Calculated properties

Zn7Se2Te5 (C2/m) by HSE → near-Fermi-level density of states (DOS, window half-width ≈ 0.4 eV) 0.118 states/eV per atom
MnRb2GeS4 (I-42m) by r²SCAN+rVV10 → largest single-site spin moment (m_max) 4.432 μ_B
GaB3N3As (R3m), in the unit cell of AlB3N3As by r²SCAN+rVV10 → near-Fermi-level density of states (DOS, window half-width ≈ 0.2 eV) 0.084 states/eV per atom
magnesium selenide (MgSe2) (Pnnm) by r²SCAN → ρ_calc 4.343 g/cm3, mean NN distance 2.488 Å, cell parameter a 5.250 Å, b 6.490 Å, c 4.089 Å, mean bond length between the Se site and its 4 nearest neighbours 2.639 Å
intermetallic BaInPdCd (R3m) by DFT-LDA → near-Fermi-level density of states (DOS, window half-width ≈ 0.2 eV) 0.618 states/eV per atom, Fermi-surface average of vF 4.416 10⁵ m/s
intermetallic Nb6Mo (C2/m) by r²SCAN → cell parameter a 10.38 Å, b 3.266 Å, c 7.356 Å, ρ_calc 8.793 g/cm3, mean NN distance 2.794 Å, angle between the a and c axes of the conventional cell 98.37 deg
zirconium tungsten oxide (ZrW2O8) (C2/m) by rVV10 → formation enthalpy -2.64 eV atom⁻¹
intermetallic Mg4PdCu (I422) by r²SCAN+D3(BJ)-ATM+SOC → V/N 18.0 Å3/atom
Ti2ZrNi (P4/mmm) by HSE → formation enthalpy -0.10 eV atom⁻¹
indium gallium cadmium oxide (InGaCdO4) (R3m) by r²SCAN → ρ_calc 6.670 g/cm3, mean NN distance 2.042 Å, cell parameter a 3.385 Å, c 27.17 Å, mean bond length between the Cd site and its 4 nearest neighbours 2.165 Å
A15 AuNb3, (110)-plane biaxial strain: +1% by r²SCAN → ρ_calc 11.03 g/cm3, mean NN distance 2.685 Å, minimum distance from Nb to its nearest neighbors 2.600 Å, longest Nb–neighbour distance in the first coordination sphere 3.232 Å, out-of-plane strain normal to (110) -1.044 %
intermetallic La3Rh2In3 (P-62m) by GGA-PBEsol (remark: without LO-TO splitting) → maximum zone-center phonon frequency (no LO-TO splitting) 150 cm^-1
Pt3Ni2Ag (P4/mmm) by r²SCAN (remark: doubtful) → formation enthalpy -0.09 eV atom⁻¹
potassium sodium chloride (K3NaCl4) (Cmmm) by MACE-MPA-0 (machine-learned potential) → formation enthalpy -2.00 eV atom⁻¹
rubidium gold silicide (RbAu3Si) (R3m), +1.5% equibiaxial strain in (11-20), other strain components zero by N12 → E_strained − E_unstrained 4.084 meV per atom, avg. in-plane stress (+ = tension) 1.911 GPa
indium gallium telluride (In2GaTe3) (P-3m1), +2% equibiaxial strain in (0001), other strain components zero by GGA-PBEsol → avg. in-plane stress (+ = tension) 1.898 GPa
TiPdNiAu (I-4m2) by SevenNet-0 (machine-learned potential) → stiffness matrix element C44 58.17 GPa, Poisson's ratio (Voigt–Reuss–Hill average) 0.411, polycrystalline P-wave velocity 4.259 km s⁻¹, isotropic aggregate VS 1.654 km s⁻¹, elastic Debye temperature θD 227.8 K
magnesium cadmium sulfide (MgCd2S3) (P3m1), (0001)-plane biaxial strain: -1% by r²SCAN → out-of-plane strain normal to (0001) 0.944 %
PtVS3Te (P3m1) by HSE → magnetic moment per atom 0.23 μ_B/atom
BaWS4 (I41/a) by PET-MAD-S 1.6 (machine-learned potential) → bulk modulus B 33 GPa
ferroelectric LiTaO3 (R3c), +0.8% biaxial strain in the (10-10) plane by HSE → calculated minimum direct energy gap 5.375 eV [measured: unstrained LiTaO3 (R3c): smallest direct gap 4.9 eV (298 K)]
MgZn3O4 (P-4m2) by r²SCAN → V/N 11.8 Å3/atom
wolframite TaInO4, +1% equibiaxial strain in (001), other strain components zero by r²SCAN (remark: without LO-TO splitting) → maximum zone-center phonon frequency (no LO-TO splitting) 801 cm^-1 [measured: unstrained TaInO4 (P2/c): highest zone-centre phonon 829 cm⁻¹ (powder, Raman scattering)]
lead tin sulfide (Pb3SnS4) (R-3m) by DFT-LDA → minimum optical phonon frequency ω_min at the Γ point (imaginary modes negative) 40.55 cm^-1
intermetallic CrFe4 (I4/mmm) by GGA-PBEsol (remark: without LO-TO splitting) → maximum zone-center phonon frequency (no LO-TO splitting) 315 cm^-1
magnesium zinc oxide (Mg4ZnO5) (I4/m), (100)-plane biaxial strain: +1.5% by rigid-ion Morse (force field) → V/N 9.6 Å3/atom
AlInPSb (P222_1) by HSE → V/N 27.2 Å3/atom
OsSi4Sb4 (P1) by r²SCAN → hole eff. mass (directional harmonic avg.) 1.238 m_e
Sn3In3Sr2BaH3 (R3) by GGA-PBEsol → V/N 24.3 Å3/atom
intermetallic Mn2CoGa (F-43m) by DFT-LDA (remark: doubtful) → V/N 10.9 Å3/atom
In2Zn2Ag2Se3S3 (P1) by r²SCAN (remark: doubtful) → hole eff. mass (directional harmonic avg.) 0.989 m_e
Sc2AuAl3 (R-3m) by GGA-PBEsol → ρ(300 K) 20.6 micro-ohm cm